Calculated properties

Within hybrid DFT (HSE06), Al6Si5 [R-3c, rhombohedral] (+1% uniaxial strain along [0001]) is found to have a lattice parameter a of 11.24 Å, a length of lattice vector c of 11.58 Å, a mass per unit volume of 2.377 g/cc, an average distance from each atom to its closest neighbor of 2.461 Å, a minimum distance from Si to its nearest neighbors of 2.377 Å and a largest Si–ligand distance in the first coordination shell of 2.602 Å.
C14H10N4O4 [P-1, triclinic] (at 0.5 GPa) was studied in HSE06+D3, where its lattice parameter a equals 3.665 Å, its b lattice parameter equals 7.466 Å, its length of lattice vector c equals 12.19 Å, its mass per unit volume equals 1.532 g/cc, its average distance from each atom to its closest neighbor equals 1.138 Å and its minimum distance from H to its nearest neighbors equals 1.050 Å. Experiment gives C14H10N4O4 (P-1) a = 3.684, b = 7.582, c = 12.451 Å (single crystal, 298 K, single-crystal X-ray diffraction, on the paper's own axes).
Within rVV10, VZrHfS6 [Cm, monoclinic] (no spin) is found to have a lattice parameter a of 13.18 Å, a b lattice parameter of 3.545 Å, a length of lattice vector c of 8.446 Å, a mass per unit volume of 4.478 g/cc and an average distance from each atom to its closest neighbor of 2.477 Å.
Within DFT-PBEsol, Al3AgMn2 [P4/mmm, tetragonal] is found to have a lattice parameter a of 2.775 Å, a length of lattice vector c of 10.70 Å, a mass per unit volume of 6.023 g/cc, an average distance from each atom to its closest neighbor of 2.587 Å, a minimum distance from Mn to its nearest neighbors of 2.545 Å and a largest Mn–ligand distance in the first coordination shell of 2.775 Å.